Calculated properties

DFT (PBEsol) run on matlockite-type ClFSr, -1.5% uniaxial strain along [100] finished: lowest optical phonon at the zone centre (negative if imaginary) = 104.0 cm⁻¹, mean electronic relative permittivity = 3.001, long-wavelength refractive index (mean over directions) = 1.732 [experiment: unstrained ClFSr (P4/nmm): electronic permittivity = 2.71 (in the basal plane), refractive index = 1.627 (at 589 nm, least principal value)]
DFT (PBE) run on hexagonal MoRu (No. 187), -2.4% biaxial strain in the (0001) plane finished: lowest optical phonon at the zone centre (negative if imaginary) = 137.7 cm⁻¹
MACE-MPA-0 (machine-learned potential) run on trigonal Bi2O6Sr (No. 162), +1.5% uniaxial strain along [0001] finished: lowest optical phonon at the zone centre (negative if imaginary) = 80.05 cm⁻¹
MACE-MPA-0 (machine-learned potential) run on orthorhombic Cu3O4Zn (No. 44) finished: lowest optical phonon at the zone centre (negative if imaginary) = 77.52 cm⁻¹
DFT (PBE) run on 2H delafossite CuGaO2, -1% biaxial strain in the (0001) plane finished: lowest optical phonon at the zone centre (negative if imaginary) = 52.09 cm⁻¹
DFT (PBEsol) run on trigonal CdS3SeZn3 (No. 156) finished: lowest optical phonon at the zone centre (negative if imaginary) = 39.26 cm⁻¹
rigid-ion Morse (force field) run on trigonal O9SnSr3Ti2 (No. 164) finished: lowest optical phonon at the zone centre (negative if imaginary) = 115.9 cm⁻¹
r2SCAN meta-GGA run on hexagonal Au2La (No. 191) finished: lowest optical phonon at the zone centre (negative if imaginary) = 49.35 cm⁻¹
PET-OMat-S (machine-learned potential) run on tetragonal C2GePb (No. 115), -1% uniaxial strain along [110] finished: lowest optical phonon at the zone centre (negative if imaginary) = 130.0 cm⁻¹
DFT (PBEsol) run on Lu (P63/mmc) finished: lowest optical phonon at the zone centre (negative if imaginary) = 73.37 cm⁻¹
DFT (PBEsol) run on MgS2 (R-3m), +1.5% shear strain between [0001] and [1-100] finished: lowest optical phonon at the zone centre (negative if imaginary) = 158.8 cm⁻¹
PET-OMat-S (machine-learned potential) run on WC-type NNb, +2.4% shear strain between [1-100] and [11-20] finished: lowest optical phonon at the zone centre (negative if imaginary) = 514.1 cm⁻¹